As measured, NiTiO3 (R-3) has an ordered moment of 2.25 μB (ilmenite, for Ni). According to DFT (r2SCAN), ilmenite NiTiO3 (R-3) has a site-resolved spin magnetic moment of Ni of 1.63 μB.
According to DFT (PBE), YCu (Pm-3m) has a volume of 21.1 Å3/atom.
As measured, LaGaO3 (Pnma) has a band gap of 4.4 eV. At the G0W0 and the Wannier-Mott model, for the lowest exciton, which may be dark or indirect level, orthorhombic perovskite LaGaO3 (r2SCAN-optimized structure) (remark: with the binding by the Wannier–Mott model) shows a calculated opt. band gap of 5.64 eV.
In the lab, CsErZnTe3 (Cmcm) shows a volume of 35.01 Å³/atom (153 K, diffraction). According to RPBE, CsErZnTe3 (Cmcm) has a volume of 39.9 Å3/atom.